First-principles data

GGA-PBEsol predicts that matlockite-type SrClF has a volume per atom of 19.2 A^3/atom. Experiment gives it a volume of 19.74 Å³/atom (diffraction).
HSE06+D3 gives Hg3Tl2S4 (C2/c, No. 15) a heat of formation of -0.29 eV atom⁻¹.
r²SCAN predicts that perovskite KZnF3 (Pm-3m) (remark: of the electrons alone, at long wavelengths) has an index of refraction (n) of 1.51 and an optical birefringence of 0.000. When it is measured, the refractive index is 1.53 (at 589 nm).
optB86b-vdW gives Nowotny chimney-ladder Mn15Si26 an a of 5.475 Å and a unit-cell parameter c of 64.936 Å. In experiments on it, a = 5.525 Å (298 K).
HSEsol predicts that Nb2C (Pnma) has a volume per atom of 13.6 A^3/atom.
HSE predicts that SrN6 (Fddd, No. 70) has a volume per atom of 15.2 A^3/atom.
r2SCANh gives FeLa4Sb2S10 (Pbcm, No. 57) an a of 15.086 Å, a b-axis lattice constant of 7.670 Å and a unit-cell parameter c of 13.402 Å. Experimentally, it has a = 15.066, b = 7.59, c = 13.341 Å (293 K, diffraction, on the paper's own axes).
RPBE predicts that antifluorite Mg2Ge (Fm-3m, No. 225) has an aggregate shear modulus of 40.6 GPa, a tensile modulus (isotropic) of 94.6 GPa, an effective isotropic Poisson ratio of 0.164, an elastic modulus C11 of 103 GPa, an elastic modulus C12 of 18.9 GPa and an elastic modulus C13 of 18.9 GPa. Experimentally, it has a shear modulus of 46.8 GPa (Voigt average from measured stiffnesses), a C11 of 117.9 GPa and a C12 of 23 GPa (sound velocities).
vdW-DF2 predicts that BiSeI (Pnma, No. 62) has a heat of formation of -0.41 eV atom⁻¹. Measurements on it find a formation enthalpy of -27.2 kcal/mol (vapour pressure measurement).
r2SCAN+D4 predicts that alpha-Bi2O5Se has a theoretical minimum direct energy gap of 3.42 eV.
revTPSS gives Re2O7 (P2_12_12_1, No. 19) (remark: it relaxed far from the starting structure) a heat of formation of -1.42 eV atom⁻¹. As measured, it has a formation enthalpy of -1250 kJ/mol, or -1.44 eV/atom (298 K).
HSEsol predicts that cubic Heusler GaMnNi2 has a volume per atom of 12.2 A^3/atom.